{"compound": "Ba1 F1 Na1 Te1", "space_group": "P4/nmm", "method": "PBEsol", "remark": "without LO-TO splitting", "highest phonon wavenumber at q = 0 (without LO–TO splitting) [cm-1]": 261}
{"compound": "C2 V1 W1", "space_group": "P-6", "method": "HSE03", "density of states within about 0.4 eV of the Fermi energy [states/eV per atom]": 0.268}
{"compound": "Ga5 In2 Sb7", "space_group": "R3m", "method": "PBEsol", "remark": "without LO-TO splitting", "highest phonon wavenumber at q = 0 (without LO–TO splitting) [cm-1]": 213}
{"compound": "Al4PNSb2", "space_group": "P-4m2", "method": "LDA", "K0 [GPa]": 78}
{"compound": "CaGa4P4S", "space_group": "R3m", "method": "PET-MAD-S 1.6 (machine-learned potential)", "remark": "without LO-TO splitting", "highest phonon wavenumber at q = 0 (without LO–TO splitting) [cm-1]": 393}
{"compound": "Lu1 Na1 S2", "space_group": "R-3m", "system": "(0001) in-plane biaxial strain of +3%, no out-of-plane cell relaxation", "method": "r²SCAN", "remark": "without LO-TO splitting", "highest phonon wavenumber at q = 0 (without LO–TO splitting) [cm-1]": 272}
{"compound": "B2NP", "space_group": "P-4m2", "system": "+1% uniaxial strain along [001]", "method": "PBEsol on HSE06 bands with spin–orbit coupling", "remark": "doubtful", "electron mobility (directional average, 300 K) [cm²/Vs]": 692.9, "electron mobility μe in the loading direction at T = 300 K [cm²/Vs]": 375.9, "average electron mobility perpendicular to the stress at 300 K [cm²/Vs]": 851.4, "isotropically averaged hole mobility (T = 300 K) [cm²/Vs]": 473.3, "hole mobility along the stress direction at 300 K [cm²/Vs]": 452.9, "mean transverse hole mobility μh (⊥ loading axis, T = 300 K) [cm²/Vs]": 483.5}
{"compound": "RuCo5", "space_group": "P-62m", "method": "r²SCAN", "remark": "doubtful", "wavenumber of the lowest-lying optical phonon at the Brillouin zone centre (negative if imaginary) [cm-1]": -496.6}
{"compound": "Mg2 Ni1 Pd1", "space_group": "P4/mmm", "method": "HISS", "remark": "doubtful", "average Fermi velocity [10⁵ m/s]": 7.982}
{"compound": "MgYIr2Ga2", "space_group": "P-3m1", "system": "+2% biaxial strain in the (0001) plane, other dimensions held", "method": "HSE06", "density of states within about 0.2 eV of the Fermi energy [states/eV per atom]": 0.177, "ΔE vs. the undeformed cell [meV atom⁻¹]": 15.28, "average in-plane stress (σxx + σyy)/2 (tensile > 0) [GPa]": 6.590}
{"compound": "La1 P1 Rh1", "space_group": "I41md", "system": "under uniaxial strain of -1.6% in the [110] direction", "method": "HISS+SOC", "theoretical band gap [eV]": 0.00, "expt.": "unstrained La1 P1 Rh1 (I41md): band gap 0 eV (a metal, no gap)"}
{"compound": "As2 Ge2 Nb1 Ti1", "space_group": "P4mm", "method": "PET-MAD-S 1.6 (machine-learned potential)", "atomic volume [Å^3/atom]": 16.9}
{"compound": "Rh2 W1", "space_group": "Cmcm", "method": "r²SCAN", "resistivity ρ at 300 K [μΩ cm]": 22.5}
{"compound": "pyrite-type PbO2", "space_group": "Pa-3", "method": "PBEsol", "atomic volume [Å^3/atom]": 13.0, "expt.": "PbO2 (P42/mnm): volume 13.88 Å³/atom (diffraction)"}
{"compound": "BaSrIn2O6", "space_group": "Fm-3m", "method": "MACE-MPA-0 (machine-learned potential)", "GH [GPa]": 40.62, "E_VRH [GPa]": 108.4, "highest Gamma-point phonon wavenumber of the calculated cell [cm-1]": 654.7, "Voigt-Reuss-Hill Poisson ratio ν_VRH": 0.335, "polycrystalline longitudinal sound velocity [km/s]": 5.242, "polycrystalline shear wave velocity [km/s]": 2.612}
{"compound": "Cu1 Ge2 P3", "space_group": "Imm2", "system": "constrained to the CuSi2P3 lattice", "method": "PBEsol", "density of states within about 0.2 eV of the Fermi energy [states/eV per atom]": 0.080}
{"compound": "Pb1 Si3 Sn6", "space_group": "R3m", "system": "constrained to the Sn6GeSi3 lattice", "method": "OFR2", "density of states within about 0.2 eV of the Fermi energy [states/eV per atom]": 0.166}
{"compound": "Cu1 Pd1 Sc2", "space_group": "P4/mmm", "method": "r²SCAN", "remark": "without LO-TO splitting", "highest phonon wavenumber at q = 0 (without LO–TO splitting) [cm-1]": 261}
{"compound": "O4 Ta1 Y1", "space_group": "I-4m2", "method": "LDA", "theoretical direct band gap [eV]": 2.991, "expt.": "O4 Ta1 Y1 (C2/c): band gap 5.0 eV (transmittance)"}
{"compound": "Cu5Ni", "space_group": "P4/mmm", "method": "HSE06", "remark": "without LO-TO splitting", "highest phonon wavenumber at q = 0 (without LO–TO splitting) [cm-1]": 260}
{"compound": "Ag1 Cu2 Sb1 Te4", "space_group": "C2/m", "method": "r²SCAN", "formation energy from the elements [eV atom⁻¹]": -0.01}
{"compound": "Ag2 Cu1 Nb1", "space_group": "P4/mmm", "method": "HSE06", "theoretical band gap [eV]": 0.00}
{"compound": "C7 Si4 Ti3", "space_group": "R3m", "system": "biaxially strained by +1% in the (10-10) plane", "method": "PBEsol", "remark": "doubtful", "mean clamped-ion dielectric constant": 12.86, "polarization-averaged long-wavelength refractive index": 3.586}
{"compound": "Cd1 Hg2 Te6 Zn3", "space_group": "Pmm2", "method": "HSE06", "theoretical direct band gap [eV]": 1.173}
{"compound": "ordered Ga0.5Al0.5N", "space_group": "Pmc21", "system": "biaxially strained by -3% in the (001) plane", "method": "PBEsol", "atomic volume [Å^3/atom]": 10.4}
{"compound": "Ga2 In1 Zn1", "space_group": "P4/mmm", "method": "r²SCAN", "remark": "without LO-TO splitting", "highest phonon wavenumber at q = 0 (without LO–TO splitting) [cm-1]": 159}
{"compound": "CoAuAg2", "space_group": "R3m", "system": "on the lattice of PtAuAg2", "method": "MACE-MPA-0 (machine-learned potential)", "wavenumber of the lowest-lying optical phonon at the Brillouin zone centre (negative if imaginary) [cm-1]": 36.53}
{"compound": "ordered In0.25Al0.75Sb", "space_group": "R3m", "method": "r²SCAN", "ρ_calc [g/cc]": 4.598, "mean nearest-neighbour (NN) spacing [Å]": 2.689, "lattice parameter a [Å]": 4.432, "unit cell dimension c [Å]": 43.49, "mean bond length between the In site and its 4 nearest neighbours [Å]": 2.787}
{"compound": "Rh1 Si2", "space_group": "Fm-3m", "method": "PET-OMAD-S (machine-learned potential)", "GH [GPa]": 35.55, "E_VRH [GPa]": 99.50, "C11 [GPa]": 192.0, "C12 [GPa]": 151.8, "C44 [GPa]": 52.08, "Voigt-Reuss-Hill Poisson ratio ν_VRH": 0.400}
{"compound": "ordered Sn0.25Ge0.75S", "space_group": "Pm", "method": "HSE06", "theoretical direct band gap [eV]": 1.788, "expt.": "Sn0.25Ge0.75S (Pnma): smallest direct gap 1.43 eV (nanostructure, diffuse reflectance)"}
{"compound": "Ti3Co2Ir3", "space_group": "P-62m", "system": "-3.6% uniaxial strain along [0001], other dimensions held", "method": "MS-PBEl", "density of states within about 0.2 eV of the Fermi energy [states/eV per atom]": 0.964}
{"compound": "Ga1 In5 P4 Sb2", "space_group": "C222", "system": "under uniaxial strain of +0.5% in the [010] direction", "method": "HSE06", "theoretical band gap [eV]": 0.65}